crystal	symmetry	theory	result	measured
Sc₁₀Ge₃Sb₃	P6̄2m	r2SCAN	states at the Fermi level 0.71 per eV per atom	-
Pd₈Au₂S	P1̄	r2SCAN	volume 15.7 Å³ per atom	-
CoNi₈Rh₄	C2/m	r2SCAN	mean Bader basin volume (Co) 10.3 Å³; mean Bader basin volume (Ni) 10.6 Å³; mean Bader basin volume (Rh) 14.4 Å³	-
Hg₂Zn₂OF₆	Fd3̄m	r2SCAN	shear modulus 29.6 GPa; Young's modulus 81.8 GPa; Poisson ratio 0.38; density 7.76 g/cm³; hydrostatic bulk modulus 114 GPa; universal anisotropy index 0.07	-
KNbO₂F₂	P2₁/m	r²SCAN shifted to the HSE06 gap	refractive index at long wavelengths 1.77; electronic permittivity 3.13; refractive index at 589 nm 1.81; birefringence at long wavelengths 0.174; birefringence at 589 nm 0.195; Abbe number 28	-
ordered Cs₀.₅K₀.₅PbCl₃	R3	r²SCAN shifted to the HSE06 gap+SOC	refractive index at long wavelengths 1.92; electronic permittivity 3.68; refractive index at 589 nm 2.03; birefringence at long wavelengths 0.026; birefringence at 589 nm 0.031; onset of direct absorption at 1 per μm 2.46 eV	-
TiVCrFe	P4mm	r2SCAN	interband ε2 (0.5 eV) 33; interband ε2 (0.75 eV) 33; interband ε2 (1 eV) 35; interband ε2 (1.25 eV) 29; interband ε2 (1.5 eV) 30; interband ε2 (2 eV) 23	-
HgSO₄	Pmn2₁	HSE06	calculated band gap 3.19 eV	band gap 4.13 eV (298 K, UV-Vis-NIR transmittance)
EuAcPd₄	F4̄3m	r2SCAN	mean Bader basin volume (Eu) 18.9 Å³; mean Bader basin volume (Ac) 23.4 Å³; mean Bader basin volume (Pd) 20.0 Å³	-
TbMo6Se8	R-3	r2SCAN	states at the Fermi level 0.51 per eV per atom	-
SrPt₂GeSb	P2₁/m	r2SCAN	plasma frequency 4.60 eV; rms Fermi velocity 6.61 ×10⁵ m/s; resistivity times mean free path 16.1 ×10⁻¹⁶ Ω m²; lowest plasma frequency 3.10 eV; highest plasma frequency 5.25 eV; resistivity times mean free path along best axis 12.7 ×10⁻¹⁶ Ω m²	-
RbTl(SH)₂	I4/m	r2SCAN	calculated band gap 2.39 eV	-